Crystal  Space group  System  Functional  Remark  Result  measured
V2O5  P-1  -  DFT (PBEsol)  -  V/N 12.9 Å^3/atom  V2O5 (Pmmn): volume 12.80 Å³/atom (292 K, diffraction)
BiCa2Cl  R-3m  -  DFT (PBEsol)  -  V/N 29.7 Å^3/atom  -
Ta4Nb7Mo  I4/mmm  -  BEEF-vdW  -  V/N 18.0 Å^3/atom  -
Fe2Mn3Ni  C2/m  -  DFT (PBEsol)  not the ground state; doubtful  magnetic moment per atom 0.28 μ_B/atom  -
Sn4SiGe3  R3m  -  DFT (PBEsol)  -  V/N 28.2 Å^3/atom  -
PdCu2Sn2  P-6m2  -  DFT (PBEsol)  -  frequency of the lowest Γ-point optical mode (negative values denote imaginary frequencies) 38.82 cm-1  -
Ca2MgPAs  Cmc21  +0.8% biaxial strain in the (010) plane  DFT (PBEsol)  -  strain-induced change in total energy 0.933 meV per atom; average in-plane stress (σ_xx + σ_yy)/2 (tensile > 0) 0.775 GPa  -
AlB2N3  Cm  at a pressure of 7.5 GPa  rev-vdW-DF2  -  V/N 8.4 Å^3/atom  -